Computed values

At the r²SCAN level, PbHf3O in Cmcm, #63 (-3% biaxial strain in the (010) plane) shows a volume of 17.6 Å³ per atom.
At the HSE level, BeSiAs2 in Amm2, #38 shows a volume of 18.9 Å³ per atom.
At the GGA-PBEsol level, Fe2YbO4 in C2/m, #12 shows a volume of 11.8 Å³ per atom. In the lab, Fe2YbO4 (R-3m) shows a volume of 12.33 Å³/atom (diffraction).
According to GGA-PBEsol, Al4PtSc2Ge2 in I4/mmm, #139 has a volume of 17.7 Å³ per atom.
At the r²SCAN level, Ti2CrIr2NiIn2 in P-4m2 (remark: doubtful) shows a volume of 15.5 Å³ per atom.
According to HSE, Ag6CaSb2 in P4/mmm, #123 has a volume of 22.0 Å³ per atom.
At the GGA-PBEsol level, AuAlF6 in R-3, #148 shows a volume of 12.4 Å³ per atom.
According to GAM, GaHg3Sr in I4mm, #107 (remark: doubtful: it relaxed to a cell whose proportions differ from the given one's by over 8%) has a volume of 30.9 Å³ per atom.